First-principles data

| Crystal | Symmetry | Method | Result |
|---|---|---|---|
| AsBiMnO6 | P312, No. 149 | derived from a Pourbaix diagram (r²SCAN+U, with tabulated energies of ions and oxides) | maximum aqueous decomposition free energy per manganese atom between 1.23 and 1.8 V at pH 0 0.67 eV |
| O4S3Zn3 | P21, No. 4 | PBE | density 3.73 g cm⁻³; energy above the convex hull of competing phases 60 meV atom⁻¹; cohesive energy (E_coh) 3.61 eV/atom |
| (H2O2)(Cl2)2 | C2 | r²SCAN+D4 | net magnetization 0.00 Bohr magnetons per atom |
| FHOZn | P21, No. 4 | HSE06 | theoretical minimum direct band gap 4.95 eV |
| LaIr2P2 | P4/nmm | r2SCAN | net magnetization 0.00 Bohr magnetons per atom |
| Cd2Fe3O8 | C2, No. 5 | r2SCAN | largest local moment 3.72 Bohr magnetons; saturation magnetisation μ_0M_s 0.00 T; energy advantage of parallel spin alignment over the best alternative arrangement -72 meV per magnetic atom |
| Lu5Y2Ir2S2 | Imm2 | PBE | density 9.86 g cm⁻³; energy above the convex hull of competing phases 87 meV atom⁻¹; cohesive energy (E_coh) 5.63 eV/atom; density of states at the Fermi level 0.49 per eV per atom |
| Z phase (CrNNb) | - | r2SCAN | G-modulus 163 GPa; elastic modulus 395 GPa |
| KLiTiF6 | Cmcm | r²SCAN+U | density 2.75 g cm⁻³; energy above the convex hull of competing phases 42 meV atom⁻¹ |
| BCdCuS3 | P21, No. 4 | HSEsol | theoretical energy band gap 2.99 eV |
| BaLaHg4 | P6/mmm | r2SCAN | theoretical energy band gap 0.00 eV |
| Ag9Ga8Sr2 | R-3m, No. 166 | r2SCAN | density 7.78 g cm⁻³; energy above the convex hull of competing phases 85 meV atom⁻¹; cohesive energy (E_coh) 2.91 eV/atom; density of states at the Fermi level 0.34 per eV per atom |